PET-OMat-S (machine-learned potential) gives TiNb3C2Ge2 (space group No. 156) a cell volume per atom of 14 Å³ per atom.
r²SCAN gives YTi2TaO8 (space group I-4m2) (remark: without LO-TO splitting) a highest Γ-point phonon frequency of 903 1/cm.
r²SCAN predicts that TiIn3 (space group I4/mmm) has a near-Fermi-level density of states (DOS, window half-width ≈ 0.2 eV) of 0.479 states/eV per atom and an average Fermi velocity of 4.762 10⁵ m/s.
MACE-MPA-0 (machine-learned potential) predicts that Al2Pd4TiSc (space group No. 123) has a frequency of the lowest Γ-point optical mode (negative values denote imaginary frequencies) of 51.96 1/cm.
MS2 predicts that Si2CGe (space group No. 122) has a calculated lowest direct bandgap of 0.876 eV.
PET-OMAD-S (machine-learned potential) predicts that Cu6ZnAl (space group P-6m2) has a frequency of the lowest Γ-point optical mode (negative values denote imaginary frequencies) of 110.0 1/cm.
PBEsol predicts that WC2 (space group No. 166) has an E_f of 1.1 eV per atom.
r²SCAN predicts that CdRb3H5 (space group No. 140) (+0.8% (001) biaxial strain) (remark: without LO-TO splitting) has a highest Γ-point phonon frequency of 1430 1/cm.
HISS predicts that Ag3Ni2Rh (space group No. 123) (remark: doubtful; without LO-TO splitting) has a highest Γ-point phonon frequency of 200 1/cm.
PBEsol gives orthorhombic OsB2 (space group Pmmn) a total EPC strength λ of 0.469 and an electron mean free path λ (300 K) of 6.665 nm. Measurements on it find an electron–phonon coupling constant of 0.41 (orthorhombic, ceramic, by McMillan's formula, heat capacity and Tc).
SevenNet-0 (machine-learned potential) predicts that Ba2O5I (space group No. 5) (in the unit cell of Sr2O5I) has a frequency of the lowest Γ-point optical mode (negative values denote imaginary frequencies) of 22.12 1/cm.
rev-vdW-DF2 gives PtNi (space group No. 166) (+2.25% equibiaxial strain in (10-10), other strain components zero) a magnetization M of 0.5 μB per atom. When unstrained Ni0.5Pt0.5 (alloy, Fm-3m) is measured, the saturation moment per atom is 0.22 μB (average moment per atom).
MACE-MPA-0 (machine-learned potential) predicts that Ta3Ru4Cu (space group Pmmm) (remark: without LO-TO splitting) has a highest Γ-point phonon frequency of 226 1/cm.
r²SCAN gives Au2SbAsS4 (space group No. 1) (-2% (010) biaxial strain) an E_strain of 1.870 meV per atom and a ⟨σ∥⟩ (tension positive) of -0.588 GPa.
r²SCAN gives TlKSeS (space group No. 46) (uniaxial ε_[010] = +2.25%, ε⊥ = 0) a static εr of 12.
r²SCAN gives AlCd2AgTe4 (space group No. 121) (external pressure of 6 GPa) a cell volume per atom of 30 Å³ per atom.
PBEsol0 gives GaIn5P5As (space group No. 156) (+1% (11-20) biaxial strain) a calculated lowest direct bandgap of 1.379 eV.
HSE06 predicts that Al2BAs3 (space group No. 44) (-0.5% (100) biaxial strain) has a calculated lowest direct bandgap of 1.790 eV, an E_strain of 0.693 meV per atom and a ⟨σ∥⟩ (tension positive) of -1.132 GPa.
LAK gives BaNaMg2In2 (space group P-3m1) a near-Fermi-level density of states (DOS, window half-width ≈ 0.2 eV) of 0.577 states/eV per atom.
HSE06+D3 predicts that SiCl3 (space group No. 148) (external pressure of 6 GPa) (remark: without LO-TO splitting) has a highest Γ-point phonon frequency of 661 1/cm.
SevenNet-0 (machine-learned potential) predicts that Ga2Co3FeCr2C2 (space group No. 69) has a bulk modulus B0 of 192 GPa.
r²SCAN gives InGa2Rh (space group No. 119) a cell volume per atom of 16 Å³ per atom.
HSE06 gives NiPd3Si8 (space group Pm-3m) a cell volume per atom of 15 Å³ per atom.
HSE06 gives VB (vanadium monoboride) (space group No. 141) (remark: doubtful: it includes the strain energy of another functional's geometry) an E_f of -1.0 eV per atom. As measured, VB (Cmcm) has a formation enthalpy of -138.49 kJ/mol, or -0.71768 eV/atom (298 K).